MnCo3Pt2Ni2 (space group P-4m2) (at 4 GPa) was studied in HSE06, where its DOS within ~0.2 eV of E_F equals 0.378 states/eV per atom, its DOS spin polarization near E_F equals -38.76 % and its largest on-site spin moment equals 4.075 Bohr magnetons. Within LDA, ordered SrSn₀.₇₅Si₀.₂₅ (space group Pmm2) (-1.5% uniaxial deformation along [001]) is found to have an atomic volume of 30.7 Å^3/atom. Within PET-OMat-S (machine-learned potential), Zr₄P₃O (space group Cmmm) (under +3.6% shear between [001] and [010]) is found to have a strain energy E_s of 2.903 meV per atom and a shear stress τ of 1.529 GPa. Zn3MnO4 (space group Pmmm) was studied in r2SCAN, where its K_0 equals 185 GPa. NiAg₂Sn₃ (space group P3m1) was studied in optPBE-vdW, where its atomic volume equals 22.2 Å^3/atom. Within LDA, SrSn2Se3 (space group Immm) (+2.4% uniaxial strain along [010]) is found to have a calculated E_gap of 0.58 eV. RhCu₂Al₄ (space group Cmmm) ((001) plane strained biaxially by -1%) was studied in r2SCAN, where its DOS within ~0.2 eV of E_F equals 0.231 states/eV per atom and its mean biaxial stress (tension positive) equals -2.928 GPa. MgZn₅Se₂Te₄ (space group P3m1) (at the lattice parameters of MgCd₅Se₂Te₄) was studied in PET-OMat-S (machine-learned potential), where its C44 equals 14.21 GPa, its polycrystalline Poisson's ratio ν (Hill average) equals 0.188, its longitudinal wave speed c_L in a polycrystal equals 2.906 km s⁻¹, its transverse acoustic velocity v_T in polycrystalline form equals 1.802 km s⁻¹ and its Debye temperature derived from elastic moduli equals 182.9 K. antiperovskite Sr3SnO (space group Pm-3m) (-1% biaxial strain in the (001) plane) was studied in LDA, where its atomic volume equals 25.0 Å^3/atom. Within WC, MnPt2Al (space group Cmmm) (remark: not the ground state) is found to have a net spin moment of 1.04 μB per atom. C₂H₈AtN (space group C2/m) was studied in rVV10, where its electron effective mass m* equals 0.68 mₑ. rubidium germanium trichloride (space group Cmcm) was studied in LDA (remark: doubtful: it includes the strain energy of another functional's geometry), where its relative energy E_rel (reference: R3̄ structure) equals -51.55 meV per atom. Within HSE06, Cs₂MgCdAg₂S₄ (space group C222) is found to have a ρ of 4.285 g/cc, a mean NN distance of 2.650 Å, a unit-cell parameter a of 6.395 Å, a b lattice parameter of 14.40 Å, a c of 6.282 Å and a mean distance between the cadmium site and the 4 closest atoms of 2.579 Å. B2 TiAu (space group Pm3̄m) was studied in LDA (remark: doubtful), where its net spin moment equals 0.00 μB per atom. Ti₃Sb₄ (space group I4/mmm) was studied in LAK (remark: doubtful: it includes the strain energy of another functional's geometry), where its formation energy per atom equals -0.23 eV atom⁻¹. Within PBEsol, CsAgPdSe₂ (space group Imm2) is found to have an atomic volume of 28.1 Å^3/atom. Within r2SCAN, ordered In₀.₅Ga₀.₅N (space group Pmc2₁) is found to have a K_0 of 164 GPa. V₃Se₄ (space group P1̄) (+1.5% uniaxial deformation along [001]) was studied in LDA, where its net spin moment equals 0.00 μB per atom. Within optPBE-vdW, Ti₃SiB (space group Cmcm) (at the lattice parameters of Ti₃SiC) is found to have a DOS within ~0.2 eV of E_F of 0.722 states/eV per atom. SrPtGa₆ (space group P4/mmm) was studied in PBEsol, where its DOS within ~0.2 eV of E_F equals 0.304 states/eV per atom, its G_H equals 33.08 GPa, its E_Hill equals 86.84 GPa, its C11 equals 126.2 GPa, its C12 equals 40.25 GPa and its C13 equals 59.24 GPa. Within GW (G0W0 from PBEsol), AgH4C2N3Se2 (space group P21/c) (on the lattice of AgH4C2N3S2) is found to have a calculated E_gap of 3.12 eV. Within HSE06, IrI3 (space group P-31m) is found to have a calculated direct band gap of 2.342 eV. C₄H₁₂Br₄FeP (space group F4̄3m) (0.5 GPa) was studied in HISS, where its hole eff. mass (directional harmonic avg.) equals 1.003 mₑ and its largest on-site spin moment equals 4.067 Bohr magnetons. Within r2SCAN, Nb₂Cu₃Ni (space group P6₃/mmc) (at the lattice parameters of Nb₂Cu₃Al) is found to have a DOS within ~0.4 eV of E_F of 1.034 states/eV per atom. Within r2SCAN, Ti2NbVO8 (space group P2/m) (+1% biaxial strain in the (001) plane) is found to have a net spin moment of 0.17 μB per atom. C₄H₁₂Br₄CuN₂ (space group C2/c) (6 GPa) was studied in PBEsol+D3(BJ), where its calculated E_gap equals 0.24 eV. MoPt₃Co₂ (space group P6̄m2) was studied in LAK, where its net spin moment equals 0.81 μB per atom. Within r2SCAN+SOC, LiZnGe (space group P6₃/mmc) is found to have an atomic volume of 16.0 Å^3/atom. Measurements on LiZnGe (P-6m2) find a volume of 16.49 Å³/atom (diffraction). cuprous cyanide (space group P6mm) ((112̄0) plane strained biaxially by +2.4%) was studied in PBEsol, where its hole eff. mass (directional harmonic avg.) equals 2.163 mₑ, its strain energy E_s equals 16.12 meV per atom and its mean biaxial stress (tension positive) equals 7.447 GPa. C₄H₆N₄O₃S₂ (space group P1̄) (4 GPa) was studied in PET-MAD-S 1.6+D3(BJ) (machine-learned potential), where its atomic volume equals 9.0 Å^3/atom. In experiments on C4H6N4O3S2 (P-1) at ambient pressure, the volume is 10.81 Å³/atom (100 K, diffraction). Within r2SCAN, ZrTaNi₂Ge₄ (space group P4mm) (under +2.4% shear between [001] and [100]) is found to have a DOS within ~0.2 eV of E_F of 0.744 states/eV per atom, a strain energy E_s of 2.973 meV per atom and a shear stress τ of 2.576 GPa. MgPb2ZnTe4 (space group P3m1) was studied in r2SCAN, where its atomic volume equals 38.2 Å^3/atom.